First-principles data

compound  space group  system  functional  remark  result  experiment
MgO₃Zn₂  C222₁  Cu_{Mg}, site fraction 1/8  GW (G0W0@HSE06)  -  computed largest Eg near the Fermi energy 3.473 eV; computed HOMO-LUMO gap 3.473 eV  MgO3Zn2 (alloy, P63mc): band gap 3.99 eV (film, optical transmission)
ZnBF5  C2/c  Bi substituting for Zn, 1 in 4  LDA  -  computed largest Eg near the Fermi energy 3.691 eV; computed HOMO-LUMO gap 0.796 eV  -
AlClS  -  V_{Al}× in a sheet, calculated in a cell of 36 atoms  HSEsol  -  computed largest Eg near the Fermi energy 2.736 eV; computed HOMO-LUMO gap 2.010 eV; largest local spin magnetic moment μ_spin 0.703 Bohr magnetons  -
Bi₂MnS₄  C2/m  -  r²SCAN+rVV10  not the ground state  computed largest Eg near the Fermi energy 1.163 eV; computed HOMO-LUMO gap 1.163 eV  -
M'-YTaO4  P2/c  Sr substituting for Y, 1 in 4  HSE06  -  computed largest Eg near the Fermi energy 5.108 eV; computed HOMO-LUMO gap 0.000 eV; total spin magnetic moment of the cell 1 Bohr magnetons; largest local spin magnetic moment μ_spin 0.228 Bohr magnetons  YTaO4 (P2/c): optical gap 5.1 eV (at an unstated temperature, from absorption and luminescence, on a powder)
Hg3ZnS2Se2  Pmm2  Br substituting for Se, 1 in 8  HSE06  -  computed largest Eg near the Fermi energy 0.492 eV; computed HOMO-LUMO gap 0.000 eV  -
AgInO₈Se₂  C2/m  Seᵢ×, calculated in a cell of 36 atoms  HSE06  -  computed largest Eg near the Fermi energy 2.700 eV; computed HOMO-LUMO gap 2.700 eV  -
AlFeLa₂O₆  R3̄  Al_{Fe}×, calculated in a cell of 40 atoms  HSE06  not the ground state  computed largest Eg near the Fermi energy 3.704 eV; computed HOMO-LUMO gap 3.704 eV; total spin magnetic moment of the cell 15 Bohr magnetons; largest local spin magnetic moment μ_spin 4.162 Bohr magnetons  -